Calculated properties

PET-OMat-S (machine-learned potential) gives WTiRb₂N₄ in I4̄, #82 ((001) in-plane biaxial strain of -1%) a volume of 19.0 Å³ per atom.
r2SCAN+D3(BJ) gives C2F3N in P21/c (at 1.5 GPa) a volume of 12.7 Å³ per atom.
GAM gives Pb₃Co₂ in P3̄m1, #164 (remark: doubtful: it relaxed to a cell whose proportions differ from the given one's by over 8%) a volume of 22.9 Å³ per atom.
rev-vdW-DF2 predicts that AgNCO in Cmcm, #63 (pressure: 4 GPa) has a volume of 13.0 Å³ per atom.
PBEsol+D3(BJ) predicts that CSe in Pnma (remark: doubtful: it relaxed to a cell whose proportions differ from the given one's by over 8%) has a volume of 20.2 Å³ per atom.
DFT (LDA) predicts that FeZn13 in C2/m has a volume of 12.8 Å³ per atom. As measured, it has a volume of 14.66 Å³/atom (293 K, diffraction).
DFT (PBEsol) predicts that Li₈AuCu in I4₁/a, #88 ((001) in-plane biaxial strain of +0.5%) has a volume of 15.9 Å³ per atom.
EAM (force field) gives ordered Zr₀.₅Ti₀.₅Co in P4₂/mmc, #131 a volume of 15.0 Å³ per atom.
hybrid DFT (HSE06) gives Nb₂NaKO₆ in Amm2, #38 a volume of 12.6 Å³ per atom.
DFT (r2SCAN) predicts that GaCd₂CuS₄ in I4̄2m, #121 has a volume of 21.9 Å³ per atom.
DFT (r2SCAN) gives AuAgK₂Se₂ in C2/m, #12 a volume of 29.4 Å³ per atom.
DFT (PBEsol) gives tetragonal CuSrO₂ a volume of 13.0 Å³ per atom.
HSE03 gives Cr3Au in Pm-3n a volume of 12.6 Å³ per atom.
DFT (r2SCAN) predicts that NiSc₅ in C2/m, #12 has a volume of 21.8 Å³ per atom.
hybrid DFT (HSE06) gives SrTe₃ in P4̄2₁m, #113 a volume of 33.2 Å³ per atom.
DFT (PBEsol) predicts that Al₃P₂As in C2/m, #12 (Immm-ordered) has a volume of 16.7 Å³ per atom.